DFT results

Task: estimate the SevenNet-l3i5 (machine-learned potential) result for hexagonal NbZnNa2O4 in P-6m2, #187.
Answer: lowest optical phonon frequency at Γ (imaginary shown as negative) 40.43 cm-1

Task: estimate the PBEsol result for orthorhombic ordered Ge0.5Si0.5O2 in Cmmm, #65 ((001) plane strained biaxially by +2%).
Answer: lowest optical phonon frequency at Γ (imaginary shown as negative) 186.4 cm-1 and ε∞ (isotropic average) 3.937

Q: What does PET-OMat-S (machine-learned potential) give for rhombohedral YScN2 in R-3m, #166?
A: The lowest optical phonon frequency at Γ (imaginary shown as negative) is 116.1 cm-1.

Q: What does SevenNet-l3i5 (machine-learned potential) give for monoclinic ordered Ge0.25Si0.75 in Pm, #6?
A: The lowest optical phonon frequency at Γ (imaginary shown as negative) is 86.41 cm-1.

Q: What does SevenNet-0 (machine-learned potential) give for monoclinic Ni2PtFe in P2/m, #10?
A: The lowest optical phonon frequency at Γ (imaginary shown as negative) is 56.69 cm-1.

Task: estimate the r2SCAN result for rhombohedral GaAl2LuO6 in R3, #146.
Answer: lowest optical phonon frequency at Γ (imaginary shown as negative) 149.8 cm-1

Q: What does PET-MAD-S 1.6 (machine-learned potential) give for rhombohedral ordered Sn0.2Si0.8C in R3m, #160?
A: The lowest optical phonon frequency at Γ (imaginary shown as negative) is 104.2 cm-1.

Q: What does LDA give for monoclinic Ge2Si in C2/m, #12 (pressure: 8 GPa)?
A: The lowest optical phonon frequency at Γ (imaginary shown as negative) is 81.73 cm-1.

Q: What does MACE-MPA-0 (machine-learned potential) give for α-W2C in P-3m1 (-1.6% biaxial strain in the (0001) plane)?
A: The lowest optical phonon frequency at Γ (imaginary shown as negative) is 83.64 cm-1.

Task: estimate the PET-OMAD-S (machine-learned potential) result for Pt3Hg in Pm-3m (-0.8% biaxial strain in the (111) plane).
Answer: lowest optical phonon frequency at Γ (imaginary shown as negative) 103.8 cm-1

Q: What does PET-OMat-S (machine-learned potential) give for monoclinic Ta3WN4 in P2/m, #10?
A: The lowest optical phonon frequency at Γ (imaginary shown as negative) is 75.49 cm-1.

Q: What does PBEsol give for tetragonal PbSrGe2O6 in P4/mmm, #123?
A: The lowest optical phonon frequency at Γ (imaginary shown as negative) is -101.3 cm-1.

Q: What does PET-MAD-S 1.6 (machine-learned potential) give for rhombohedral AlBN2 in R3m, #160?
A: The lowest optical phonon frequency at Γ (imaginary shown as negative) is 319.4 cm-1.

Task: estimate the PBE result for K2CuBiBr6 in Fm-3m.
Answer: lowest optical phonon frequency at Γ (imaginary shown as negative) -38.56 cm-1

Task: estimate the PBE+D3(BJ) result for rhombohedral As2Te2S in R3m, #160.
Answer: lowest optical phonon frequency at Γ (imaginary shown as negative) -50.79 cm-1

Q: What does PET-OMAD-S (machine-learned potential) give for cubic Pb2MgTeO6 in Fm-3m, #225 (biaxially strained by +1.5% in the (001) plane, cell otherwise fixed)?
A: The lowest optical phonon frequency at Γ (imaginary shown as negative) is -144.9 cm-1.

Q: What does PET-OMAD-S (machine-learned potential) give for cubic ZnMoTa2 in Fm-3m, #225?
A: The lowest optical phonon frequency at Γ (imaginary shown as negative) is 103.8 cm-1.

Task: estimate the PET-OMat-S (machine-learned potential) result for tetragonal AsGa2AlN4 in P-42m, #111.
Answer: lowest optical phonon frequency at Γ (imaginary shown as negative) 146.1 cm-1

Q: What does r2SCAN give for hexagonal ordered KCd0.5Zn0.5P in P-6m2, #187?
A: The lowest optical phonon frequency at Γ (imaginary shown as negative) is 54.19 cm-1.

Q: What does PET-OMat-S (machine-learned potential) give for trigonal ordered W0.5Mo0.5N in P-3m1, #164?
A: The lowest optical phonon frequency at Γ (imaginary shown as negative) is 131.2 cm-1.

Task: estimate the MACE-MPA-0 (machine-learned potential) result for trigonal NbHf5C4 in P-3m1, #164.
Answer: lowest optical phonon frequency at Γ (imaginary shown as negative) -31.08 cm-1

Task: estimate the rigid-ion Morse (force field) result for cubic ordered Mg0.75Zn0.25O in Pm-3m, #221 (biaxially strained by +2% in the (001) plane, cell otherwise fixed).
Answer: lowest optical phonon frequency at Γ (imaginary shown as negative) 159.4 cm-1

Task: estimate the PBEsol result for trigonal Al2GaN3 in P3m1, #156 (+3% [11-20]/[1-100] shear strain).
Answer: lowest optical phonon frequency at Γ (imaginary shown as negative) 143.5 cm-1, ε∞ (isotropic average) 4.992 and static refractive index n(0) averaged over directions 2.234
Experiment gives Al2GaN3 (alloy, P63mc) a refractive index of 2.174 (film, in the basal plane, prism coupling at 632.8 nm).

Q: What does MACE-MPA-0 (machine-learned potential) give for orthorhombic Ti2N2O in Cmc21, #36?
A: The lowest optical phonon frequency at Γ (imaginary shown as negative) is 79.71 cm-1.

Task: estimate the r2SCAN+rVV10 result for monoclinic indium(II) sulfide in C2/m, #12 ((001) plane strained biaxially by -0.5%).
Answer: lowest optical phonon frequency at Γ (imaginary shown as negative) 65.00 cm-1

Q: What does PBE give for orthorhombic K3PS2Se2 in Fmm2, #42?
A: The lowest optical phonon frequency at Γ (imaginary shown as negative) is 57.71 cm-1 and the ε∞ (isotropic average) is 3.739.

Task: estimate the MACE-MPA-0 (machine-learned potential) result for monoclinic Hf2ZrPb3O9 in Pm, #6.
Answer: lowest optical phonon frequency at Γ (imaginary shown as negative) -39.73 cm-1

Task: estimate the PBE result for tetragonal Pd2BaP2 in P4/mmm, #123 (pressure: 0.5 GPa).
Answer: lowest optical phonon frequency at Γ (imaginary shown as negative) 81.43 cm-1

Task: estimate the r2SCAN result for rhombohedral TaLaBa2O6 in R-3, #148 ((0001) plane strained biaxially by +1.5%).
Answer: lowest optical phonon frequency at Γ (imaginary shown as negative) 62.76 cm-1

Q: What does PBEsol give for monoclinic Al5BP6 in Cm, #8 (cell parameters taken from Ga5BP6)?
A: The lowest optical phonon frequency at Γ (imaginary shown as negative) is 106.1 cm-1 and the ε∞ (isotropic average) is 9.088.

Q: What does PBE give for cubic SnCu2O4 in Fd-3m, #227?
A: The lowest optical phonon frequency at Γ (imaginary shown as negative) is 67.79 cm-1.

Q: What does MACE-MPA-0 (machine-learned potential) give for hexagonal rhenium(VI) oxide in P6322, #182 ((0001) plane strained biaxially by -3%)?
A: The lowest optical phonon frequency at Γ (imaginary shown as negative) is 183.5 cm-1.